First-principles data

Compound  Symmetry  System  Method  Remark  Result  lab value
SnSSe  -  2D sheet  rev-vdW-DF2  -  calculated band gap 0.88 eV  -
orthorhombic ordered GeS0.5Se0.5  Pmc21  2D sheet, 3 monolayers  r²SCAN+rVV10  doubtful  VBM depth below vacuum 4.59 eV  GeS0.5Se0.5 (alloy, Pnma): ionisation energy 5.6 eV (XPS)
CuBiOTe  P4/nmm  (100) surface, 4.0 Å film  GGA-PBEsol  -  nearest-neighbor distance averaged over all atoms 2.259 Å; separation of the film's two opposite outermost atomic planes 2.424 Å; minimum nearest-neighbour distance 2.102 Å  -
orthorhombic ordered In0.5Ga0.25Al0.25Sb  Pmm2  v_Sb^{×} (next to 2 Al and 2 In), 32 atoms per supercell, pure elements as reference  GGA-PBEsol  doubtful: it includes the strain energy of another functional's geometry  formation energy 2.76 eV  -
Ge5Si2C  P3m1  -  PET-OMAD-S (machine-learned potential)  -  cell volume per atom 19.1 Å3/atom  -
Cd2HgZn2Se3S2  Cm  -  GGA-PBE  -  directional harmonic mean hole mass ⟨1/m_h*⟩⁻¹ 0.152 m_0; ΔH_mix relative to Cd2HgZn2S5 (Cm) and Cd2HgZn2Se5 (Cm) -0.439 meV per atom  -
Mn2FeCoNi12  I4/mmm  -  PBE+rVV10L  doubtful: it includes the strain energy of another functional's geometry  ΔH_mix relative to MnCoNi6 (P4/mmm) and MnFeNi6 (P4/mmm) 1.523 meV per atom  -
orthorhombic Pd2GaSb  Pmn21  -  GGA-PBE  -  electronic density of states near the Fermi level (within about 0.2 eV) 0.259 states/eV per atom  -
SnGeSi2O8  C2  neutral Ge-on-Si antisite, 24-atom cell  DFT-LDA  -  calculated largest gap near E_F 3.086 eV; calculated energy gap between occupied and unoccupied states 3.086 eV  -
cubic palladium diselenide (PdSe2)  Pa-3  Ag_Pd, sublattice concentration 1/8  r2SCAN meta-GGA  -  energy of substitution 0.50 eV  -
trigonal ordered Ga0.5Al0.5As  P3m1  Zn_Al (site 3 of 3), sublattice concentration 1/9  GGA-PBE  doubtful: it includes the strain energy of another functional's geometry  energy of substitution 1.09 eV  -
orthorhombic ordered WS1.5Te0.5  Pmn21  2D sheet, layer number N = 1  MACE-MPA-0+D3(BJ) (machine-learned potential)  -  formation energy -0.58 eV/atom  -
rhombohedral Sb2SeTe2  R3m  2D sheet, 2 monolayers  DFT-LDA  -  cleavage energy 0.43 J/m^2  -
monoclinic ordered Ge0.5Si0.5O2 (001) surface  P21  14.1 Å slab  DFT-LDA  -  VBM depth below vacuum 8.08 eV  -
monoclinic ordered Al0.5Ga0.5As0.5Sb0.5  Pm  -  PET-MAD-S 1.6 (machine-learned potential)  -  cell volume per atom 26.0 Å3/atom  -
monoclinic ordered Sn0.125Ge0.125Si0.75  Cm  -  GGA-PBEsol  -  K_0 82 GPa  -
rhombohedral ordered Sn0.4Si0.6C  R3m  v_C^{×} (site 4 of 5), 30 atoms per supercell  GGA-PBEsol  -  mean outward relaxation of the nearest neighbours around the defect 0.012 Å; largest host-atom relaxation distance 0.236 Å  -
monoclinic Cu2CdSnO4  C2/m  -  GGA-PBEsol  without LO-TO splitting  highest phonon wavenumber at q = 0 (without LO–TO splitting) 655 cm⁻¹  -
Hg2ZnCdTe4  I-42m  -  r2SCAN meta-GGA  -  electron effective mass 0.04 m_0  -
rhombohedral InPbTe2  R-3m  Sn_In, sublattice concentration 1/7  SevenNet-l3i5 (machine-learned potential)  -  energy of substitution -0.02 eV  -
rhombohedral Ni4AuCuSn2  R-3m  Co_Ni (next to 3 Au, 1 Cu, 6 Ni and 4 Sn), with 25% cobalt  GGA-PBEsol  -  electronic density of states near the Fermi level (within about 0.4 eV) 0.729 states/eV per atom  -
B1 zirconium(III) nitride  -  -  r2SCAN meta-GGA  -  K_0 265 GPa  bulk modulus 248 GPa
Sn3PbO4  -  v_Sn^{×} (site 2 of 2) in a sheet, 32 atoms per supercell  HSE06@PBE  doubtful  E_vac − E_CBM 4.15 eV  -
CdSb-type zinc monoantimonide (010) surface  -  7.7 Å slab  WC  -  VBM depth below vacuum 4.48 eV  -
pyrite-type CdS2  -  -  HSE06@PBE  -  calculated band gap 2.23 eV  -
monoclinic YAl2N3 (100) surface  P21/m  11.1 Å slab  GGA-PBEsol  doubtful: the gap is so narrow that the bands may be crossed or inverted  calculated band gap 0.12 eV  -
trigonal CdMnTe2  P3m1  -  GGA-PBE  not the ground state; doubtful: it includes the strain energy of another functional's geometry  formation energy -0.23 eV/atom  -
HfO2  P21212  (010) surface, 10.3 Å film  HSE06@PBE  -  calculated band gap 3.89 eV  HfO2 (phase not stated): band gap 6.0 eV (gate oxide)
tetragonal Sc2BiO4Br (101) surface  P4/mmm  10.8 Å slab  GGA-PBEsol  -  calculated lowest direct band-gap energy E_dir 2.688 eV  -
BaCaZr2O6  Imm2  (100) surface, 11.7 Å film  AM05  -  E_vac − E_CBM 1.41 eV  -
fcc elemental gallium  -  -  GGA-PBE  -  electronic density of states near the Fermi level (within about 0.4 eV) 0.405 states/eV per atom  -
epsilon-dititanium nitride (001) surface  -  6.0 Å slab  GGA-PBE  doubtful: it includes the strain energy of another functional's geometry  surface energy per unit area 2.72 J/m^2  -